formula	space group	case	method	remark	calculated E$_g$ (direct) [eV]	experiment
CdZnSSe	#156	-0.8% isotropic strain within the (0001) plane	mBJ	-	2.581	Cd0.5Zn0.5S0.5Se0.5 (wurtzite, P63mc): band gap 2.45 eV (film, 300 K, optical transmission)
Y$_3$AlN$_4$	#160	-	HISS	-	3.842	-
MgTa2O6	P42/mnm	+1.6% uniaxial strain along [110], other dimensions held	DD-RSH-CAM	-	5.485	unstrained MgTa2O6 (P42/mnm): band gap 4.28 eV (absorption edge in optical transmission)
PbO	#198	-	GGA-PBEsol	-	2.204	PbO (P4/nmm): smallest direct gap 2.84 eV (300 K, optical absorption)
ordered Zr$_{0.5}$Ti$_{0.5}$O$_2$	#5	+1.5% isotropic strain within the (001) plane	GW (G0W0 from PBE)	-	4.935	unstrained Zr0.5Ti0.5O2 (alloy, Pbcn): band gap 3.65 eV (diffuse reflectance at room temperature)
CsPbCl3	R-3c	on the lattice of CsPbBr3	HSE	-	3.367	-
Al$_4$NP$_2$As	#115	-	r²SCAN	-	1.325	-
wurtzite ZnTe	#186	-	DD-RSH-CAM	-	2.480	ZnTe (P63mc): band gap 2.3 eV (nanostructure, micro-photoluminescence of single nanowires at room temperature)
KHg$_2$InSe$_4$	#23	+4.5% [100]/[010] shear strain	rMGGAC	doubtful: the run may have ended in a false, metastable or unconverged electronic or spin state	2.369	-
RbO2Cl	Cmcm	-0.5% biaxial strain in the (001) plane	N12-SX	-	4.855	-
Pb2Hg2Zn3Te7	R3m	-	PBEsol0+SOC	-	1.591	-
ordered Mg$_{0.5}$Zn$_{0.5}$Se	#166	-2% isotropic strain within the (0001) plane	GGA-PBEsol	-	0.609	-
ordered Sc$_{0.5}$In$_{0.5}$N	#156	under uniaxial strain of -4.5% in the [1$\bar{1}$00] direction, other dimensions fixed	r2SCANh	-	2.454	-
half-Heusler TiCoSb	F-43m	-	GW (G0W0 from PBE)	-	2.084	-
NaBaBiWO$_6$	#216	-	vdW-DF2	-	2.070	-
γ-InSe	#160	[1$\bar{1}$00] axis strained uniaxially by +1.5%	HSE06+D3(BJ)	-	1.036	unstrained InSe (rhombohedral, R3m): smallest direct gap 1.35 eV